crystal, space group, expt., functional, volume [Å³ per atom]
LiYb2ZnIn2, P-6m2, -, DFT (r2SCAN), 23.4
Na2FeO2(OH), Cc, -, DFT (r2SCAN), 12.4
Y2PtSi3, P6/mmm, -, DFT (r2SCAN), 19.5
TlCdO2F, R-3m, -, rev-vdW-DF2, 15.2
CsUSe3, Pm-3m, -, r2SCAN+rVV10, 32.4
Ta3Mn8Al5, I4/mmm, -, DFT (r2SCAN), 14.6
CaNi3O6, Cmcm, -, r2SCAN+rVV10, 11.2
KAgThS3, Cmcm, -, DFT (r2SCAN), 26.4
BaZnOS, Cmcm, "volume = 19.47 Å³/atom (240 K, diffraction)", DFT (r2SCAN), 19.6
Zr3Cr4Ge4, I4/mmm, -, DFT-PBEsol, 15.8
PdZr2S4, P-3m1, -, r2SCAN+rVV10, 20.7
Co2SiO4, Imma, volume = 9.87 Å³/atom (diffraction), r2SCAN+U, 9.9
Li2CuAl3, P6_3/mmc, -, DFT-PBE, 16.4
K3PdP2I, P2_1/m, -, r2SCAN+rVV10, 30.1
RbCeTe2, R-3m, volume = 39.57 Å³/atom (diffraction), r2SCAN+rVV10, 39.7
KFe(CN)2, Cm, -, DFT (r2SCAN), 16.9
NaCdF3, Pnma, -, DFT (r2SCAN), 13.9
Te3O7, C2, -, DFT (r2SCAN), 15.6
Eu2PCl, R-3m, -, DFT-PBE, 27.2
K4Tc2NCl9, P4/mmm, -, r2SCAN+rVV10, 26.1
Pb2Cl3F, Cc, -, hybrid DFT (HSE06), 28.3
D024 HfPt3, P63/mmc, volume = 15.83 Å³/atom (diffraction), DFT-PBE, 16.4
CuFeF6, P2_1/c, -, DFT (r2SCAN), 11.9
CaZnH4, I-42m, -, DFT (r2SCAN), 11.7
KBaVS4, P21/m, -, DFT-PBE, 29.7
HfSe5, Cmcm, -, r2SCAN+rVV10, 26.0
cotunnite-type EuCl2, -, -, DFT-PBE, 26.1
ZrCd3, Pm-3m, ZrCd3 (P4/mmm): volume = 20.99 Å³/atom (diffraction), DFT (r2SCAN), 21.1
CaLu4Si3, P-6c2, -, DFT (r2SCAN), 23.1
BiPS4, P4/nbm, BiPS4 (Ibca): volume = 24.13 Å³/atom (diffraction), HSE06+D3, 22.0
LiSi2N3, P6_1, -, DFT (r2SCAN), 9.5
WSeBr4, I4, -, r2SCAN+rVV10, 31.3